We ran DFT-PBEsol on SrPdAg4 (P-6m2, #187) (same cell size and shape as SrPdCu4) (remark: without LO-TO splitting) and found that its highest optical phonon frequency at Γ is 355 cm⁻¹.
When CsHTe3 (P2_1, #4) is calculated with DFT-r2SCAN (remark: without LO-TO splitting), the highest optical phonon frequency at Γ is 1830 cm⁻¹.
When CsF2 (I4/mmm) (+5.4% shear strain between [110] and [001]) is calculated with PET-OMAD-S (machine-learned potential) (remark: doubtful: the differences between the cells may be largely numerical noise or rounding; without LO-TO splitting), the highest optical phonon frequency at Γ is 368 cm⁻¹.
We ran DFT-r2SCAN on Ca2YS3 (P-3m1, #164) (uniaxial ε_[0001] = +3%, ε_⊥ = 0) (remark: without LO-TO splitting) and found that its highest optical phonon frequency at Γ is 296 cm⁻¹.
We ran DFT-PBEsol on LaAuAl (C2/m, #12) (remark: without LO-TO splitting) and found that its highest optical phonon frequency at Γ is 293 cm⁻¹.
When Al3PAs2 (Imm2, #44) is calculated with GFN1-xTB (tight binding) (remark: without LO-TO splitting), the highest optical phonon frequency at Γ is 404 cm⁻¹.
We ran DFT-HSE06 on CuAl2-type iron digermanide (biaxial ε_∥ = +2.4%, (110) plane) (remark: doubtful; without LO-TO splitting) and found that its highest optical phonon frequency at Γ is 223 cm⁻¹.
We ran optB88-vdW on CaRuRhAs2 (I-4m2, #119) (remark: without LO-TO splitting) and found that its highest optical phonon frequency at Γ is 256 cm⁻¹.
We ran DFT-r2SCAN on barium hexafluoroplumbate (R-3m, #166) (remark: without LO-TO splitting) and found that its highest optical phonon frequency at Γ is 531 cm⁻¹.
We ran DFT-PBEsol on Ni5SnSb (P4/mmm, #123) (remark: without LO-TO splitting) and found that its highest optical phonon frequency at Γ is 262 cm⁻¹.
We ran MACE-MPA-0 (machine-learned potential) on Ga3NAs2 (P3m1, #156) (remark: without LO-TO splitting) and found that its highest optical phonon frequency at Γ is 517 cm⁻¹.
When ordered Ba0.5Sr0.5CoGaSn2 (Amm2, #38) (same cell size and shape as BaSrPt2Ga2Sn4) is calculated with PET-OMat-S (machine-learned potential) (remark: without LO-TO splitting), the highest optical phonon frequency at Γ is 222 cm⁻¹.
We ran DFT (LDA) on SiP (R-3m) (at 4.5 GPa) (remark: without LO-TO splitting) and found that its highest optical phonon frequency at Γ is 573 cm⁻¹. Measurements on SiP (Cmc21) at ambient pressure find a highest zone-centre phonon of 554 cm⁻¹ (polarised Raman).
We ran DFT-PBEsol on Fe6ZnGe (P4/mmm, #123) (+1.6% biaxial (001) strain at constant perpendicular cell length) (remark: without LO-TO splitting) and found that its highest optical phonon frequency at Γ is 288 cm⁻¹.
We ran PET-MAD-S 1.6+D3(BJ) (machine-learned potential) on Cs2H2FCl3 (Fmm2) (remark: without LO-TO splitting) and found that its highest optical phonon frequency at Γ is 2739 cm⁻¹.
We ran SevenNet-0 (machine-learned potential) on InNbF6 (Fm-3m, #225) (remark: without LO-TO splitting) and found that its highest optical phonon frequency at Γ is 610 cm⁻¹.